Crystal & Symmetry & Case & Theory & Remark & Result & measured \\
\hline
HfO$_6$Pb$_2$Zr & P4mm, no. 99 & - & MACE-MPA-0 (machine-learned potential) & - & V/N 14.9 Å^3/atom & - \\
CuMo$_9$NiPt & P4mm, no. 99 & ε$_{biax}$ = +2.4% in the (001) plane & LDA & - & theoretical energy gap 0.00 eV & - \\
Ga$_2$NSb & P3m1, no. 156 & - & LDA (VWN) & - & ⟨v$_F$⟩ 4.900 10⁵ m/s & - \\
Cu$_6$Pt & R-3m, no. 166 & (0001) in-plane biaxial strain of -3%, no out-of-plane cell relaxation & r2SCAN & - & average nearest-neighbor distance 2.492 Å; shortest center-to-vertex distance in the Pt coordination polyhedron 2.538 Å; longest Pt bond length in the first coordination shell 2.660 Å & - \\
V2F & Fmmm & on the lattice of Ta2F & PBE & - & near-Fermi-level density of states (DOS, window half-width ≈ 0.2 eV) 1.279 states/eV per atom; ⟨v$_F$⟩ 2.136 10⁵ m/s & - \\
GeSi$_3$Sn$_2$ & Imm2, no. 44 & - & PBE & - & near-Fermi-level density of states (DOS, window half-width ≈ 0.2 eV) 0.086 states/eV per atom & - \\
LaCl3 & Fm-3m & - & r2SCAN & - & mass per unit volume 4.538 g/cm3; average nearest-neighbor distance 3.078 Å; lattice constant a 7.107 Å; avg. NN distance at the Cl site (8 neighbors) 3.078 Å & LaCl3 (P63/m): density 3.86 g/cm³ (single crystal) \\
ZrMoN2 & P-3m1 & - & LDA & doubtful & near-Fermi-level density of states (DOS, window half-width ≈ 0.2 eV) 0.314 states/eV per atom & - \\
SSeZr & - & 2D slab, -0.8% in-plane biaxial strain & GLLB-SC & - & hole effective mass (harmonic mean over directions) 0.247 mₑ & - \\
Hf$_2$S$_4$Se$_2$Zr & - & 2D slab, uniaxial strain of +3.2% parallel to the shortest primitive vector & PBE & - & energy relative to the unstrained structure 8.354 meV per atom; uniaxial stress (tension positive) 2.130 N/m & - \\
BiTeCl (bismuth tellurochloride) & P6$_3$mc, no. 186 & ε$_{biax}$ = -1% in the (0001) plane & LDA & - & theoretical energy gap 1.03 eV & BiTeCl (P63mc): band gap 0.77 eV (an absorption edge that doping may raise slightly, at 5 K, by infrared transmission, on thin flakes) \\
WMoS2Se2 & P3m1 & - & GLLB-SC & - & conduction-band effective mass 0.53 mₑ & - \\